First-principles data

ordered In0.25Al0.75P0.5Sb0.5 (space group R3m), (0001)-plane biaxial strain: +1% by HSE06 -> calculated smallest direct gap 1.130 eV, energy relative to the unstrained cell 2.251 meV/atom, mean in-plane stress, positive in tension 1.366 GPa
ordered Al0.4Ga0.6N (space group Imm2) by HSE06 -> calculated smallest direct gap 3.897 eV [observed: Al0.4Ga0.6N (alloy, wurtzite, P63mc): band gap 4.22 eV (film, 295 K, optical transmission)]